Calculated properties

r²SCAN gives orthorhombic aluminium oxyhydroxide (AlO(OH)) (space group Pmn21, No. 31) an incompressibility of 175 GPa. When it is measured, the bulk modulus is 152 GPa (powder, static compression). AM05 predicts that aluminum arsenide (AlAs) has an incompressibility of 71 GPa. Experiment gives AlAs (F-43m) a bulk modulus of 77.2 GPa. r2SCAN+D3 predicts that CeRu4Sb12 (space group Im-3) has an incompressibility of 108 GPa. Experiment gives it a bulk modulus of 96.6 GPa (filled skutterudite, single crystal, 4.2 K, ultrasonic phase comparison). RPBE gives NdPO4 (space group P21/c) an incompressibility of 94 GPa. As measured, it has a bulk modulus of 127 GPa (polycrystal). rev-vdW-DF2 predicts that B1 rubidium iodide has an incompressibility of 12 GPa. Experiment gives RbI (Fm-3m) a bulk modulus of 10.5 GPa (NaCl structure, 298 K, adiabatic). PBEsol gives orthorhombic PbFeO(BO3) (space group Pnma, No. 62) an incompressibility of 66 GPa. vdW-DF3-opt2 gives Bi2ZnB2O7 (space group Pba2) an incompressibility of 103 GPa. BEEF-vdW gives orthorhombic magnesium ferrite (MgFe2O4) (space group Imma, No. 74) an incompressibility of 154 GPa. In the lab, MgFe2O4 (spinel, Fd-3m) shows a bulk modulus of 170.5 GPa (300 K, powder XRD equation of state). RPA predicts that A15 triniobium tin (r²SCAN-relaxed geometry) has an incompressibility of 171 GPa. Measurements on Nb3Sn (Pm-3n) find a bulk modulus of 165 GPa (A15, 35 K, adiabatic). B3LYP predicts that brownmillerite dicalcium ferrite has an incompressibility of 130 GPa. r2SCAN+D4 predicts that cubic ErPdSb (space group F-43m, No. 216) has an incompressibility of 103 GPa. HSE06+D3 predicts that NdScO3 (space group Pnma) has an incompressibility of 184 GPa. BLYP gives α-BeH2 (space group Ibam) an incompressibility of 19 GPa. r2SCAN+D4 predicts that rhodium metal (Rh) has an incompressibility of 294 GPa. When it is measured, the bulk modulus is 270.4 GPa (298 K, isothermal). r2SCAN+D3 gives bixbyite yttria an incompressibility of 152 GPa. Experiment gives it a bulk modulus of 147 GPa (C-type cubic bixbyite, powder, high-pressure XRD). PBEsol, Reuss's bound at 300 K, on the crystal relaxed again in that predicts that orthorhombic CaZn2 (space group Imma, No. 74) has an incompressibility of 47 GPa.